Calculated properties

Crystal & Symmetry & Case & Theory & Remark & Result & experiment \\
\hline
Ta2Ru & P-3m1, No. 164 & - & PBEsol & - & softest optical mode frequency at q = 0 (negative if unstable) 132.1 cm-1 & - \\
CuAl5 & P-3m1, No. 164 & - & PBEsol & - & (ρλ)_c 8.331 10⁻¹⁶ Ω m² & - \\
Hf4GeC2S & P-6m2, No. 187 & - & rev-vdW-DF2 & - & near-Fermi-level density of states (DOS, window half-width ≈ 0.2 eV) 0.323 states/eV per atom & - \\
HgPb3STe3 & R3m, No. 160 & - & PBEsol & - & calculated energy gap 0.50 eV & - \\
Ca2HfZrAs4 & P2/m, No. 10 & - & HSE06 & - & calculated energy gap 0.00 eV & - \\
NiAs-type titanium monoselenide & - & -2% biaxial strain in the (11-20) plane & PET-MAD-S 1.6 (machine-learned potential) & - & energy relative to the unstrained structure 9.492 meV atom⁻¹; half-trace of the in-plane stress tensor (compression negative) -4.375 GPa & - \\
magnesium cyanamide (MgCN2) & Pnma, No. 62 & at 3 GPa & DD-RSH-CAM & - & calculated smallest valence-to-conduction band gap at the same k-point 7.204 eV & - \\
CuAgZnSnS4 & I-4, No. 82 & - & HISS & - & highest zone-center phonon frequency of the computed cell 358.0 cm-1; energy of mixing ΔE_mix (reference states: Cu2ZnSnS4 and Ag2ZnSnS4, both in space group I-4) 13.07 meV atom⁻¹ & - \\
InGa3Al2Sb6 & Cm & - & r²SCAN+SOC & doubtful: it includes the strain energy of another functional's geometry & ΔHf -0.23 eV/atom & - \\
In2SnF4 & I4/mmm, No. 139 & on the lattice of In2PbF4 & LDA & - & calculated smallest valence-to-conduction band gap at the same k-point 2.221 eV & - \\
LaLuTa2O8 & C2, No. 5 & - & r²SCAN+D3(BJ) & - & ΔHf -3.52 eV/atom & - \\
BaAl2TiO6 & R-3, No. 148 & - & r2SCAN & - & lattice parameter a 4.978 Å; lattice parameter c 18.83 Å; mass per unit volume 4.131 g cm⁻³; average nearest-neighbour interatomic distance 1.967 Å & - \\
wurtzite zinc telluride & - & +1.5% uniaxial strain along [11-20] & r2SCAN & - & calculated smallest valence-to-conduction band gap at the same k-point 1.773 eV & ZnTe (P63mc): band gap = 2.3 eV (nanostructure, micro-photoluminescence of single nanowires at room temperature) \\
HgZnSeTe & P3m1, No. 156 & - & PET-OMat-S (machine-learned potential) & - & bulk modulus B0 40 GPa & - \\
manganese selenide (MnSe) & Pmc2_1, No. 26 & on the lattice of MnS & PBEsol & - & Se-site bond length averaged over the 4 nearest neighbours 2.418 Å & - \\
CuAgSi2N2O2 & Pm, No. 6 & - & PBEsol & - & calculated smallest valence-to-conduction band gap at the same k-point 1.294 eV & - \\
Y4C2SbP & P-6m2, No. 187 & on the lattice of Sc4C2SbP & r²SCAN+rVV10 & - & near-Fermi-level density of states (DOS, window half-width ≈ 0.2 eV) 0.301 states/eV per atom & - \\
SrPb5Se6 & C2/m, No. 12 & - & PET-OMat-S (machine-learned potential) & - & bulk modulus B0 47 GPa & - \\
Au2Cu2SnSb & I4mm, No. 107 & +1% biaxial strain in the (001) plane & MACE-MPA-0 (machine-learned potential) & - & softest optical mode frequency at q = 0 (negative if unstable) 18.21 cm-1 & - \\
Hf2CrPd & Fm-3m, No. 225 & - & HSE06 & - & ΔHf -0.03 eV/atom & - \\
Cs3KPt2H4 & P-4m2, No. 115 & on the lattice of KRb3Pt2H4 & HSE06 & - & calculated smallest valence-to-conduction band gap at the same k-point 2.697 eV & - \\
SrLaPt2Ga2 & P-3m1, No. 164 & - & HSE06 & - & softest optical mode frequency at q = 0 (negative if unstable) 57.07 cm-1 & - \\
CuIn2SnBi & P3m1, No. 156 & on the lattice of AuIn2SnBi & PBEsol & without LO-TO splitting & top zone-centre optical mode 136 cm-1 & - \\
MgPt4ZnSb & P4/mmm & - & PBEsol & - & bulk resistivity at room temperature 5.9 μΩ cm & - \\